Simulation summary

SO2 (space group P21) by DSH → theoretical minimum vertical band gap 7.110 eV
KTO (space group Pm-3m, no. 221), +1% biaxial strain in the (110) plane, other dimensions held by HSE06 hybrid DFT → theoretical minimum vertical band gap 4.070 eV, strain energy E_s 3.641 meV per atom, average in-plane stress (σ_xx + σ_yy)/2 (tensile > 0) 4.891 GPa [observed: unstrained KTaO3 (Pm-3m): smallest direct gap 4.15 eV (295 K, spectroscopic ellipsometry)]
C9H8ClNO3 (space group P-1, no. 2), at 3 GPa by optB86b-vdW → theoretical minimum vertical band gap 3.046 eV
KHSe (space group P2_1/m, no. 11) by PBE0 (remark: doubtful: it relaxed to a cell whose proportions differ from the given one's by over 8%) → theoretical minimum vertical band gap 4.374 eV, shear modulus (VRH average) 5.40 GPa, E_Hill 14.15 GPa, Poisson's ratio ν_H in the Hill approximation 0.311, longitudinal acoustic velocity (polycrystalline average) 2.810 km/s, shear sound speed (polycrystalline) 1.471 km/s
In2S2Se (space group I4_1md, no. 109) by DFT-LDA → theoretical minimum vertical band gap 1.603 eV
BaMgAg2V2O8 (space group P-3, no. 147) by DFT (PBEsol) → theoretical minimum vertical band gap 2.821 eV
In2O3 (space group C2/m) by N12 → theoretical minimum vertical band gap 1.070 eV [observed: In2O3 (cubic, Ia-3): band gap 2.8 eV (direct)]
Be2ZnCd5S8 (space group C2) by DFT (PBEsol) → theoretical minimum vertical band gap 1.757 eV